Simulation summary

## Na5CuO2S (#123)
PBEsol+D3(BJ) results
theoretical widest gap near the Fermi level: 1.550 eV
theoretical gap between filled and empty levels: 1.550 eV

## ZnMo2O7 (#4)
DFT-HSE06 results
theoretical widest gap near the Fermi level: 5.452 eV
theoretical gap between filled and empty levels: 5.452 eV

## AuAgF6 (P312), Pd substituting for Ag, 1 in 6
DFT-HSE06 results
remark: doubtful: the cell isn't fully relaxed
theoretical widest gap near the Fermi level: 0.770 eV
theoretical gap between filled and empty levels: 0.025 eV
net spin moment of the cell: 3 μB
largest spin moment on one atom: 0.630 μB

## RaS2 (C2/c), As substituting for S, 1 in 16
DFT-HSE06 results
theoretical widest gap near the Fermi level: 1.055 eV
theoretical gap between filled and empty levels: 1.055 eV
net spin moment of the cell: 1 μB
largest spin moment on one atom: 0.288 μB

## cubic CdS (#216)
DFT (LDA) results
theoretical widest gap near the Fermi level: 0.784 eV
theoretical gap between filled and empty levels: 0.784 eV
experiment: band gap = 2.4 eV (zincblende, 300 K, direct)

## CdZn5S6 (#146)
DFT-HSE06 results
theoretical widest gap near the Fermi level: 3.073 eV
theoretical gap between filled and empty levels: 3.073 eV

## SnGe2Si3N8 (#166)
SCAN results
theoretical widest gap near the Fermi level: 2.328 eV
theoretical gap between filled and empty levels: 2.328 eV

## K2NaSbCl6 (#146), Cl(i)^{0}, 30-atom cell
TASK results
theoretical widest gap near the Fermi level: 3.657 eV
theoretical gap between filled and empty levels: 0.479 eV

## InS (#58), Hg(In), 1 in 16
DFT-PBEsol results
theoretical widest gap near the Fermi level: 0.477 eV
theoretical gap between filled and empty levels: 0.000 eV
experiment: undoped InS (Pnnm): band gap = 1.9 eV (single crystal, 300 K, optical measurements)

## SbSeCl, N(Se) in a sheet, 1 in 10
DFT-HSE06 results
theoretical widest gap near the Fermi level: 1.552 eV
largest spin moment on one atom: 0.071 μB

## InSiTe3 (P-31m)
DFT-HSE06 results
theoretical widest gap near the Fermi level: 0.819 eV
theoretical gap between filled and empty levels: 0.819 eV

## Ba2Nb2O7 (P21), Cs substituting for Ba (12-fold site), 1 in 8
r2SCAN+D3(BJ)-ATM results
theoretical widest gap near the Fermi level: 3.449 eV
theoretical gap between filled and empty levels: 0.000 eV

## AgAlO2 (P63/mmc)
DD-RSH-CAM+SOC results
theoretical widest gap near the Fermi level: 3.666 eV
theoretical gap between filled and empty levels: 3.666 eV
experiment: AgAlO2 (β, cristobalite type): band gap = 2.83 eV

## Ga2Al3P4As (#44), V(Al)^{0} (site 1 of 3), 30-atom cell
DFT-HSE06 results
theoretical widest gap near the Fermi level: 1.408 eV
theoretical gap between filled and empty levels: 0.000 eV

## Rb3NbSe3Te (#160), Nb(i)^{0}, 32-atom cell
DFT-HSE06 results
remark: doubtful
theoretical widest gap near the Fermi level: 0.951 eV

## MgZn2S2Te (P3m1), neutral Mg-on-Zn antisite (next to 1 S and 3 Te), 54-atom cell
DFT-HSE06 results
theoretical widest gap near the Fermi level: 1.535 eV
theoretical gap between filled and empty levels: 1.535 eV

## NaCoF3 (#63)
M06-SX results
theoretical widest gap near the Fermi level: 5.591 eV
theoretical gap between filled and empty levels: 5.591 eV
largest spin moment on one atom: 2.806 μB
experiment: NaCoF3 (Pnma): ordered moment = 3.4 μB (for Co, 4.2 K)

## HfZrGe2O8 (#6)
DFT-r2SCAN results
theoretical widest gap near the Fermi level: 2.712 eV
theoretical gap between filled and empty levels: 2.712 eV

## cryolite-type Na3FeF6, Mn(Fe), 1 in 4
DFT-PBEsol results
theoretical widest gap near the Fermi level: 1.478 eV
theoretical gap between filled and empty levels: 0.061 eV

## NaAgV2O4F4 (#13), Va(Ag)^{0}, 48-atom cell
DD-RSH-CAM results
theoretical widest gap near the Fermi level: 2.737 eV
theoretical gap between filled and empty levels: 0.893 eV
net spin moment of the cell: 1 μB
largest spin moment on one atom: 0.341 μB

## trirutile ZnTa2O6, Ru(Zn), 1 in 4
DD-r2SCANH results
theoretical widest gap near the Fermi level: 2.665 eV
theoretical gap between filled and empty levels: 2.665 eV
experiment: undoped ZnTa2O6 (Pbcn): band gap = 4.36 eV

## SrPbSn2O6 (#44)
DFT-r2SCAN results
theoretical widest gap near the Fermi level: 2.092 eV
theoretical gap between filled and empty levels: 2.092 eV

## AsS2 (#4)
HISS+SOC results
theoretical widest gap near the Fermi level: 2.611 eV
theoretical gap between filled and empty levels: 2.611 eV

## Ge11Si5 (#160), Al(Ge) (site 8 of 11), 3.03% Al
DFT-PBEsol results
theoretical widest gap near the Fermi level: 0.243 eV
theoretical gap between filled and empty levels: 0.000 eV